DFT results

Ta₄Ga₂C in Pbam, No. 55 / DFT (PBEsol) / atomic volume: 15.5 Å³/atom
Fe2PtAl3 in P4/mmm / r2SCAN meta-GGA / atomic volume: 12.3 Å³/atom
Zn2PN3 in Cmc21 / PET-OMAD-S (machine-learned potential) / atomic volume: 10.4 Å³/atom
ZnNbF₆ in R3̄, No. 148 / DFT (PBEsol) / atomic volume: 13.9 Å³/atom
MoAl in Fd-3m / PET-MAD-S 1.6 (machine-learned potential) / atomic volume: 14.9 Å³/atom
Mo₃S₃SeTe₂ in Cm, No. 8 / PET-MAD-S 1.6+D3(BJ) (machine-learned potential) / atomic volume: 20.8 Å³/atom
CaAg₂Ga in Pnma, No. 62 / r2SCAN meta-GGA / atomic volume: 20.8 Å³/atom
scandium monoselenide (ScSe) in P6̄m2, No. 187 / r2SCAN+rVV10 / atomic volume: 20.4 Å³/atom; vs lab value: ScSe (Fm-3m): volume 20.09 Å³/atom (diffraction)